DFT results

Na$_{24}$Er$_{7}$GaBr$_{48}$ (P$\bar{1}$) by r²SCAN+rVV10 => volume per atom 28.1 Å3/atom
GdInO3 (P63cm) by DFT-HSE06 => volume per atom 14.4 Å3/atom; vs experiment: volume 14.27 Å³/atom (273 K, diffraction)
Y$_{2}$Ru$_{2}$Ga (Immm) by DFT-r2SCAN => volume per atom 20.0 Å3/atom
CaC2O4 (Pmna) by DFT-r2SCAN => volume per atom 15.6 Å3/atom
Fe$_{47}$ZnGe$_{16}$ (I4/mmm) by DFT-r2SCAN => volume per atom 12.3 Å3/atom
Cu$_{7}$Mn$_{11}$O$_{24}$ (P1) by r²SCAN+U => volume per atom 10.4 Å3/atom
Ga$_{5}$Sb$_{3}$Te$_{3}$ (Pmm2) by r²SCAN+rVV10 => volume per atom 29.9 Å3/atom
hexagonal DyInO$_{3}$ by DFT-r2SCAN => volume per atom 14.0 Å3/atom
Mg$_{6}$ZrS$_{8}$ (Fm$\bar{3}$m) by DFT-r2SCAN => volume per atom 18.9 Å3/atom
Ag$_{16}$HgCd$_{7}$Si$_{8}$S$_{32}$ (Cm) by r²SCANh => volume per atom 22.2 Å3/atom
CdGeO$_{3}$ (C2/c) by DFT-r2SCAN => volume per atom 13.0 Å3/atom; vs experiment: volume 13.41 Å³/atom (diffraction)
CuAl$_{3}$P$_{2}$Se$_{2}$ (P$\bar{4}$m2) by DFT-HSE06 => volume per atom 21.2 Å3/atom
ZnMoN$_{2}$ (P6$_{3}$mc) by r²SCANh => volume per atom 10.4 Å3/atom
Ga4GeS4 (Pa-3) by DFT-r2SCAN => volume per atom 21.2 Å3/atom
Li$_{2}$Ni$_{3}$Si$_{3}$O$_{10}$ (C2/c) by r²SCAN+U => volume per atom 10.2 Å3/atom
HfRu3B (Pm-3m) by DFT-r2SCAN => volume per atom 13.7 Å3/atom
alpha-GaO(OH) (Pnma) by r²SCAN+rVV10 => volume per atom 8.1 Å3/atom; vs experiment: volume 8.21 Å³/atom (303 K, diffraction)
LiMnVO$_{4}$ (Cmcm) by DFT-r2SCAN => volume per atom 11.1 Å3/atom; vs experiment: volume 11.45 Å³/atom (297 K, diffraction)
ZnGeAsP (I2$_{1}$2$_{1}$2$_{1}$) by r²SCAN+rVV10 => volume per atom 20.9 Å3/atom
pyrochlore Ce$_{2}$Nd$_{2}$O$_{7}$ by DFT-r2SCAN => volume per atom 15.4 Å3/atom
FeSn$_{23}$Ge$_{8}$Te$_{32}$ (Cm) by r²SCAN+rVV10 => volume per atom 30.8 Å3/atom
Hf$_{2}$ZrN (C2/c) by DFT-r2SCAN => volume per atom 17.6 Å3/atom
RuGa15Bi8P8 (P1) by HSEsol => volume per atom 24.4 Å3/atom
Sr2LuBiO6 (P21/c), no spin by DFT-r2SCAN => volume per atom 14.5 Å3/atom
Ho5CoSb2 (Pnma) by r²SCAN+rVV10 => volume per atom 25.3 Å3/atom
CrSn$_{8}$Ge$_{7}$F$_{48}$ (Fmmm) by r²SCAN0 => volume per atom 17.8 Å3/atom
Zr$_{16}$In$_{8}$CN$_{7}$ (P$\bar{3}$m1), ISPIN = 1 by DFT-r2SCAN => volume per atom 17.6 Å3/atom
HgZn$_{2}$S$_{3}$ (Imm2) by r²SCAN+rVV10 => volume per atom 21.2 Å3/atom
Na2GeOS2 (Cmc21) by DFT-r2SCAN => volume per atom 20.8 Å3/atom
HfNiBi (Pmma) by DFT-r2SCAN => volume per atom 22.3 Å3/atom
GdMgNi4 (F-43m) by DFT-r2SCAN => volume per atom 14.1 Å3/atom
Sr3WO6 (P21/c) by r²SCANh => volume per atom 14.7 Å3/atom